First-principles data

Crystal; Space group; System; Method; Remark; Result; experimental value
TaNb3W2Zn2; I4mm, No. 107; -; GGA-PBEsol; -; "average DOS within approximately ±0.4 eV of the Fermi level 0.524 states/eV per atom; G_Hill 89.89 GPa; aggregate Young's modulus Y (VRH) 234.7 GPa; highest Γ-point phonon frequency of the simulation cell 243.1 cm-1; enthalpy of mixing ΔH_mix from the P4/mmm end members Nb2WZn and Ta2WZn 0.328 meV per atom; Poisson's ratio (Hill) 0.305"; -
ordered MoSn1.5Ge0.5; Fmm2, No. 42; -; GGA-PBEsol; -; theoretical electronic band gap 0.0 eV; -
Pb4ZnS3Se2; R3m, No. 160; -; r²SCAN; -; minimum optical phonon frequency ω_min at the Γ point (imaginary modes negative) -39.45 cm-1; -
CaSnN2; I-42d; -; PET-OMat-S (machine-learned potential); "doubtful: it relaxed to a cell whose proportions differ from the given one's by over 8%; without LO-TO splitting"; ω_max(Γ) 615 cm-1; -
ordered Al0.75Ga0.25N; P-43m, No. 215; -; GGA-PBEsol; -; "lattice thermal conductivity (κxx + κyy + κzz)/3 at 300 K 117.3 W m-1 K-1; direction-averaged lattice contribution to the thermal conductivity at 300 K with every element isotopically pure 123.1 W m-1 K-1"; -
ordered Ba0.5Sr0.5Zn2; P6/mmm, No. 191; -; r²SCAN; -; room-temperature resistivity 39 micro-ohm cm; -
CaAlNbIr2; I-4m2; -; PET-OMat-S (machine-learned potential); -; K0 131 GPa; -
ScTiCo2; Cmmm, No. 65; -; LDA; -; total magnetic moment per atom 0.0 μ_B/atom; -
SrNiSi; P4/nmm, No. 129; -; r²SCAN; -; bulk resistivity × MFP, c direction 28.07 10⁻¹⁶ Ω m²; -
CuAu; P-3m1, No. 164; -; HSE; -; cell volume per atom 15 Å³/atom; CuAu (P4/mmm): volume = 14.39 Å³/atom (diffraction)
MnFe2In; Fm-3m, No. 225; -; HSE; not the ground state; cell volume per atom 16 Å³/atom; -
Pb2Cd2SeTe3; Pm, No. 6; -; r²SCAN; doubtful; "ε∞ (isotropic average) 9.553; polarization-averaged long-wavelength refractive index 3.091"; -
AlNi; R-3m, No. 166; -; CHGNet 0.3.0 (machine-learned potential); without LO-TO splitting; ω_max(Γ) 396 cm-1; -
YAu2; I4/mmm, No. 139; -; r²SCAN; -; room-temperature resistivity 11 micro-ohm cm; -
SrAuSi; Pmma; -; r²SCAN; -; cell volume per atom 25 Å³/atom; -
rock-salt CaO; Fm-3m, No. 225; applied [110]–[001] shear of +1.5%; MS2; -; "strain energy Es 0.789 meV per atom; shear stress 1.207 GPa"; -
ordered GeS0.8Te0.2; R-3m, No. 166; -; HSE; -; theoretical smallest direct gap 0.307 eV; -
ordered MgS0.5Te0.5; P3m1, No. 156; -2% uniaxial strain parallel to [0001]; LDA; -; "strain energy Es 1.603 meV per atom; uniaxial stress σ (positive in tension) -0.911 GPa"; -
LaSc2In; P4/mmm; -; GGA-PBEsol; -; cell volume per atom 25 Å³/atom; -
In2Ni2Te; P-6m2, No. 187; -; HSE; doubtful: it includes the strain energy of another functional's geometry; ΔEf 0.0 eV/atom; -
PbSbO2F; P21/m, No. 11; -; MS-PBEl; doubtful; hole conductivity effective mass (directional harmonic mean) 1.516 m0; -
Sr5MgO6; C2/m, No. 12; +1% equibiaxial strain in (100); r²SCAN; -; "minimum optical phonon frequency ω_min at the Γ point (imaginary modes negative) -107.2 cm-1; ε∞ (isotropic average) 3.530; polarization-averaged long-wavelength refractive index 1.879"; -
PdCuAl2; Fm-3m, No. 225; -; vdW-DF2; -; ΔEf -0.5 eV/atom; -
MnSnTaS6; P3m1; -; LDA; -; "average DOS within approximately ±0.2 eV of the Fermi level 0.380 states/eV per atom; spin polarisation in the vicinity of the Fermi level -42.01 %; maximum spin magnetic moment on a single atom 2.714 μ_B"; -